DFT results

| formula | symmetry | case | functional | remark | V/N [Å^3/atom] | expt. |
|---|---|---|---|---|---|---|
| Al2In3P5 | I-4m2, #119 | +1% (001) biaxial strain | DFT (PBEsol) | - | 23 | - |
| AuPdY2 | Fm-3m, #225 | - | DFT (PBEsol) | - | 22 | - |
| AgInRh2 | P4/mmm, #123 | - | HSE03 | - | 16 | - |
| AlNi7 | I4/mmm, #139 | -1.5% (100) biaxial strain | HSE06 hybrid DFT | doubtful | 11 | - |
| CuGaHg2S3Te | P1, #1 | - | PET-OMat-S (machine-learned potential) | - | 25 | - |
| Ag6Au2SeTe3 | R3, #146 | - | HSE06 hybrid DFT | - | 25 | - |
| calcite-type strontium carbonate | - | - | SCAN+rVV10 | - | 14 | SrCO3 (Pnma): volume = 12.84 Å³/atom (diffraction) |
| Ga2Al3O8 | C2/m | - | HSE06 hybrid DFT | - | 10 | - |